Calculations on HfTiPdCu (P4mm, No. 99) with mBEEF yield a volume per atom of 16 A^3/atom.
With HISS, we obtain for ordered Hf₀.₅Ti₀.₅TaGe (P4mm, No. 99) a volume per atom of 17 A^3/atom.
With vdW-DF3-opt2, we obtain for NbMo₃S₂Se₆ (P3m1, No. 156) a volume per atom of 20 A^3/atom.
With SevenNet-l3i5 (machine-learned potential), we obtain for Ca₂Sn₃As (Cm, No. 8) a volume per atom of 28 A^3/atom.
With AM05, we obtain for 4H-ZnS (under uniaxial strain of +1.2% in the [112̄0] direction) a volume per atom of 19 A^3/atom. When unstrained ZnS (4-layer polytype, P63mc) is measured, the volume is 19.81 Å³/atom (diffraction).
Calculations on Zn₃Ga₃Te₂SeI₃ (P31m, No. 157) with HSE06+D3 yield a volume per atom of 31 A^3/atom.
Calculations on BaCa₂PSb (P4mm, No. 99) with hybrid DFT (HSE06) yield a volume per atom of 38 A^3/atom.
Calculations on ScTaC₂ (R3m, No. 160) with DFT (r2SCAN) yield a volume per atom of 12 A^3/atom.
With DFT (PBEsol), we obtain for MgScTiCSn (Pmmm, No. 47) a volume per atom of 16 A^3/atom.
Calculations on D03 Mg₃Y with optB88-vdW yield a volume per atom of 24 A^3/atom.
With r²SCAN+rVV10, we obtain for Hg5S2SeTe2 (C2/m) a volume per atom of 24 A^3/atom.
With B1WC, we obtain for Ba2ZnSeO6 (Fm-3m) (-1.2% biaxial strain in the (001) plane) a volume per atom of 12 A^3/atom.
With r²SCAN+D3(BJ), we obtain for ordered Mg₀.₅Cd₀.₅At₂ (I4₁/a, No. 88) a volume per atom of 44 A^3/atom.
With AM05, we obtain for TaNiAs (P6₃/mmc, No. 194) a volume per atom of 14 A^3/atom.
With PET-OMat-S (machine-learned potential), we obtain for GaAlN2 (P4/nmm) (at 4 GPa) a volume per atom of 9 A^3/atom.
Calculations on Ir3Cu (Pmmm) with hybrid DFT (HSE06) yield a volume per atom of 14 A^3/atom.